First-principles data

[DFT (PBE)] hcp Al [P6_3/mmc, hexagonal], ε_biax = +0.5% in the (0001) plane: electronic density of states near the Fermi level (within about 0.2 eV) = 0.423 states/eV per atom, ⟨vF⟩ = 14.67 10⁵ m/s, strain-induced change in total energy = 0.463 meV atom⁻¹, mean in-plane stress σ∥ (positive = tensile) = 0.719 GPa
[DFT (PBEsol)] YbMg2Sb2 [P-3m1], +1.5% biaxial strain in the (0001) plane: mean atomic volume = 28.0 Å³ per atom; vs experiment: unstrained YbMg2Sb2 (P-3m1): volume = 28.24 Å³/atom (diffraction)
[DFT (PBE)] NiAgCu2In2 [P-6m2], at 4.5 GPa: relative volume change = -3.914 %
[DFT-LDA] SnPbTe2 [P4/nmm]: mean atomic volume = 31.2 Å³ per atom
[PBE+D3(BJ)] Hf2ZrS6 [P-3m1, trigonal], uniaxial strain ε = +1.5% along [1-100]: static dielectric constant κ = 32.9
[DFT (PBEsol)] CdSnO3 [R3m, rhombohedral]: ΔEf = -1.28 eV per atom
[GFN1-xTB (tight binding)] W2MoReS8 [P3m1, trigonal] (remark: doubtful: it relaxed to a cell whose proportions differ from the given one's by over 8%): electronic density of states near the Fermi level (within about 0.4 eV) = 0.209 states/eV per atom
[DFT (PBEsol)] Co2InCu [Cm, monoclinic], at the lattice parameters of Co2AgCu: total magnetic moment per atom = 0.61 μ_B/atom
[PBE+D3(BJ)] LiAg2Cl6 [P321] (remark: doubtful: it includes the strain energy of another functional's geometry): ΔEf = -0.66 eV per atom
[DFT (PBEsol)] K2As2SnS6 [P-3], on the lattice of Tl2As2SnS6: static dielectric constant κ = 12.0
[PET-MAD-S 1.6 (machine-learned potential)] Li6Sn5Al [P3m1]: ΔEf = -0.23 eV per atom
[revTPSS] CaFeOS [Cmc2_1, orthorhombic], at a pressure of 2 GPa: total magnetic moment per atom = 0.00 μ_B/atom
[MACE-MPA-0+D3(BJ) (machine-learned potential)] ordered Y2Mg0.5Zn0.5Se4 [F-43m, cubic]: mean atomic volume = 27.1 Å³ per atom
[SevenNet-0 (machine-learned potential)] TiTaCo6 [P4/mmm]: minimum optical phonon frequency ω_min at the Γ point (imaginary modes negative) = 107.3 cm-1
[DFT (PBE)] FePtPd [Imm2, orthorhombic]: electronic density of states near the Fermi level (within about 0.2 eV) = 0.701 states/eV per atom, ⟨vF⟩ = 4.174 10⁵ m/s, spin polarisation of the electronic states near the Fermi level = -38.16 %, highest spin moment of any atom = 3.068 μB
[DFT-LDA] PbSi6C5Ge2 [R3m]: electronic density of states near the Fermi level (within about 0.4 eV) = 0.144 states/eV per atom
[GW (G₀W₀@PBE)] RbLiMgF4 [P4/mmm, tetragonal], at a pressure of 4 GPa: computed Eg (direct) = 9.626 eV
[rev-vdW-DF2] Cr2SbTe2 [P6_3/mmc, hexagonal]: total magnetic moment per atom = 1.10 μ_B/atom
[DFT (PBE)] Ru2Co3Ni3 [P-4m2]: electronic density of states near the Fermi level (within about 0.2 eV) = 1.299 states/eV per atom, spin polarisation of the electronic states near the Fermi level = -17.68 %, highest spin moment of any atom = 1.694 μB
[WC] CoPtPd [P3m1, trigonal]: computed E_gap = 0.00 eV
[DFT (PBEsol)] Sc2InY2N5 [Immm], at 6 GPa: computed Eg (direct) = 0.543 eV
[MACE-MPA-0 (machine-learned potential)] L10 PtFe: mean atomic volume = 14.5 Å³ per atom; vs experiment: volume = 13.70 Å³/atom (diffraction)
[PBE+D3(BJ)] PtS2 [P-3m1, trigonal]: minimum optical phonon frequency ω_min at the Γ point (imaginary modes negative) = 293.8 cm-1
[GFN1-xTB (tight binding)] CoNiSi4 [P4/mmm, tetragonal], -2.25% [100] uniaxial strain, lateral dimensions fixed: strain-induced change in total energy = 4.492 meV atom⁻¹, uniaxial normal stress (compression negative) = -4.707 GPa
[DFT (r2SCAN)] HfZrTiN3 [Imm2, orthorhombic], uniaxial strain ε = -1.6% along [100]: lattice constant a = 3.110 Å, lattice constant b = 4.474 Å, c-axis length = 9.533 Å, ρ = 9.005 g/cm^3, mean nearest-neighbor separation = 2.193 Å, minimum first-shell distance around Zr = 2.234 Å
[DFT (PBE)] CoNiAl2 [P4/mmm, tetragonal], at the lattice parameters of CoPtAl2: mean nearest-neighbor separation = 2.571 Å, ⟨dNN⟩ (Ni site, 14-fold coordination) = 2.765 Å
[DFT (PBE)] YAl2N3 [Cm, monoclinic]: directionally averaged hole effective mass (harmonic mean) = 2.721 m₀
[PET-OMat-S (machine-learned potential)] GeSiN2O [Cm, monoclinic]: minimum optical phonon frequency ω_min at the Γ point (imaginary modes negative) = 211.9 cm-1
[GW (G₀W₀@PBE)] WMoSe4 [P-6m2] (remark: doubtful): computed E_gap = 1.22 eV; vs experiment: Mo0.5W0.5Se2 (monolayer, P63/mmc): optical gap = 1.57 eV (monolayer, 300 K, photoluminescence)
[DFT (PBE)] GaAlO3 [Cm, monoclinic], ε_biax = +1.6% in the (001) plane: mean atomic volume = 10.6 Å³ per atom
[PBE+U] SrTlNiF6 [P-31c, trigonal]: highest spin moment of any atom = 1.850 μB
[DFT (PBE)] RbFeF3 [Pm-3m, cubic] (remark: not the ground state): mean atomic volume = 15.0 Å³ per atom